Computed values

| Compound | Symmetry | Case | Functional | Remark | Result | experiment |
|---|---|---|---|---|---|---|
| Al4NiY | Cmcm | - | LDA | - | E_form -0.60 eV atom⁻¹ | formation enthalpy -327 kJ/mol (high-temperature direct synthesis calorimetry) |
| WMo2Se6 | P-6m2 | - | the Wannier-Mott model (on r2SCAN's masses and permittivity) | - | Wannier exciton Bohr radius a_X 12.1 angstrom; E_b (Wannier-Mott) 0.056 eV | - |
| K2HfF6 | Fm-3m | - | HSE | without LO-TO splitting | maximum zone-center phonon frequency (no LO-TO splitting) 602 cm^-1 | - |
| F3Pb | R-3 | - | r²SCAN | - | mass per unit volume 6.01 g/cm3; energy relative to competing phases 33 meV atom⁻¹; cohesive energy per atom 3.64 eV atom⁻¹ | - |
| tetragonal BaCN2 | - | - | HSE | - | V/N 16.4 Å³ per atom | - |
| Ge2P2S6 | C2/m | - | r2SCAN+rVV10 | - | E_form -0.25 eV atom⁻¹ | - |
| GeO6Si2 | P31 | - | r²SCAN | - | magnetization M 0.00 μB per atom | - |
| NbS2I2 | C2/m | - | r2SCAN+D4 | - | E_form -0.78 eV atom⁻¹ | - |
| BO4Ta | I41/a | - | r2SCAN, of the electrons alone, at long wavelengths | - | index of refraction (n) 2.302; Δn 0.042 | - |
| KSn2 | P63/mmc | - | r²SCAN | - | ρ(300 K) 41.8 uOhm cm | - |
| CdNSc3 | Pm-3m | - | r2SCAN+rVV10 | - | E_form -1.15 eV atom⁻¹ | - |
| Ba3NRa | Pmma | NM calculation | r²SCAN | - | E_form -0.31 eV atom⁻¹ | - |
| CO5Sb2 | Cc | - | r2SCAN+rVV10 | - | mass per unit volume 4.70 g/cm3; energy relative to competing phases 61 meV atom⁻¹ | - |
| Br2CrPb2S2 | I4/mmm | - | HSE | - | theoretical E_gap 1.44 eV | - |
| Cs2PtSe2 | Immm | - | r2SCAN+rVV10 | - | V/N 31.5 Å³ per atom | - |
| N2OSrU | P4/mmm | - | r²SCAN | - | mass per unit volume 7.89 g/cm3; energy relative to competing phases 48 meV atom⁻¹; cohesive energy per atom 6.01 eV atom⁻¹ | - |